At the DFT-PBE level, RbBi2 (space group P63/mmc) shows an atomic volume of 38.2 A^3/atom.
According to r2SCAN+U, MnPd2F6 (space group Aea2) has an enthalpy of formation of -1.90 eV per atom.
At the DFT-r2SCAN level, MnAg11O2 (space group P-3m1) shows an atomic volume of 15.8 A^3/atom.
At the r2SCAN+U level, Mn4Fe3Nb3O20 (space group Cmmm) (remark: the magnetic order is undecided) shows a maximum local magnetic moment of 3.99 Bohr magnetons, a saturation magnetic polarisation Js of 0.11 T and a ferromagnetic stabilization energy relative to the lowest competing magnetic order of -24.5 meV per magnetic atom.
At the DFT-r2SCAN level, KSbS2 (space group C2/c) shows an electronic dielectric permittivity εel (r2SCAN meta-GGA) of 5.05.
At the DFT-r2SCAN level, Ba2MnRu3As4 (space group P4/nmm) shows an atomic volume of 22.0 A^3/atom.
At the r2SCAN+U level, Ba2MnScO5 (space group Pbam) shows a net spin moment of 0.00 μB/atom.
According to DFT-PBE, BaHgTe (space group F-43m) has a mass density of 5.93 g/cm3, an energy above the convex hull of competing phases of 187 meV atom⁻¹ and a cohesive energy (E_coh) of 2.51 eV per atom.
In the lab, PtGa (P213) shows a formation enthalpy of -114.6 kJ/mol (298 K, direct synthesis calorimetry). According to DFT-r2SCAN, PtGa (space group P63/mmc) has an enthalpy of formation of -0.71 eV per atom.
At the r2SCAN+rVV10 level, RbAlF4 (rubidium tetrafluoroaluminate) (space group I4/mcm) shows a mass density of 3.73 g/cm3, an energy above the convex hull of competing phases of 11 meV atom⁻¹ and a cohesive energy (E_coh) of 5.04 eV per atom.
According to r2SCAN+rVV10, Tl2YAuTe3 (space group P-1) has a shear modulus G of 14 GPa and a tensile modulus of 36.8 GPa.
According to r2SCAN+D3, needle-like strontium hafnium selenide has a mass density of 6.58 g/cm3 and an energy above the convex hull of competing phases of 3 meV atom⁻¹.
According to DFT-PBE, Cu3TaSe2S2 (space group Cmm2) has an enthalpy of formation of -0.58 eV per atom.
At the DFT-r2SCAN level, Pt3Au2Ga6Al4 (space group I4/mmm) shows a net spin moment of 0.00 μB/atom.
At the DFT-r2SCAN level, RbLu2OF5 (space group I-4m2) shows an atomic volume of 14.6 A^3/atom.
At the DFT-r2SCAN level, SrNi2P2 (space group I4/mmm) shows an atomic volume of 16.8 A^3/atom.
According to DFT-r2SCAN, CdBi (space group R-3m) has an atomic volume of 36.4 A^3/atom.
According to DFT-r2SCAN, YMgCo2Ni2 (space group Imm2) has a mass density of 6.74 g/cm3, an energy above the convex hull of competing phases of 28 meV atom⁻¹, a cohesive energy (E_coh) of 4.29 eV per atom and a density of states at the Fermi energy of 0.43 per eV per atom.
According to r2SCAN+rVV10, YO(OH) (yttrium oxyhydroxide) (space group Pmn21) has a net spin moment of 0.00 μB/atom.
At the r2SCAN+U level, Rb2CoF5 (space group P4/mmm) shows an atomic volume of 18.7 A^3/atom.
According to DFT-r2SCAN, GdRh6SnB2 (space group P4/mmm) has an atomic volume of 14.3 A^3/atom.
At the HSE06+D3 level, EuB2O3F2 (space group P321) shows a calculated direct band gap of 5.30 eV and a mass density of 5.62 g/cm3.
At the vdW-DF3-opt2 level, TlOBr (space group Pmmn) shows an energy of exfoliation of 14.1 meV/Å^2.
Measurements on Rb3Bi2Br9 (orthorhombic, Pnma) find a band gap of 2.62 eV. At the DFT-HSE06 level, Rb3Bi2Br9 (space group P321) shows a calculated direct band gap of 3.27 eV.